DFT results

At the rVV10 level, an isolated sheet of AlN in P-6m2, No. 187 (thickness of 2 layers) shows a calculated minimum direct energy gap of 3.092 eV. Measurements on AlN (F-43m) find a smallest direct gap of 5.93 eV (film, spectroscopic ellipsometry).

At the PET-OMAD-S (machine-learned potential) level, Sn substituting for Si (10-fold site) in CoNiSi4 in R-3m (1 in 16) shows an energy of substitution of 1.66 eV.

At the RPBE level, the (11-20) WC-type TaC surface in P-6m2, No. 187 (film thickness 6.0 Å) shows a work function of 3.33 eV. Experimentally, TaC (Fm-3m) has a work function of 4.38 eV.

At the DFT-PBEsol level, a (010) slab of V2O5 (roughly 12 angstroms thick) shows a valence band maximum below the vacuum level of 6.66 eV.

According to DFT-PBE, the (110) W surface in Im-3m, No. 229 (film thickness 6.8 Å) has a work function of 4.83 eV. Measurements on it find a work function of 5.14 eV (single crystal, (110) face, 298 K).

According to DFT-r2SCAN, Pd2PtCo3O6 in C2/m (remark: doubtful: it includes the strain energy of another functional's geometry) has a PdCoO2–PtCoO2 mixing energy (R-3m endmembers as reference) of 2.177 meV/atom.

At the DFT-PBEsol level, Zr3CuAu3Pb2 in P-62m, No. 189 shows a crystal density of 12.63 g/cm^3, a mean distance to the closest neighbouring atom of 2.707 Å, a lattice constant a of 7.072 Å, a length of lattice vector c of 4.075 Å, an average distance d_avg from Cu to the 6 nearest atoms of 2.638 Å and an average distance d_avg from Au to the 6 nearest atoms of 2.767 Å.

At the DFT (LDA) level, a (10-10) slab of CdO (roughly 12 angstroms thick) shows a valence band maximum below the vacuum level of 5.91 eV.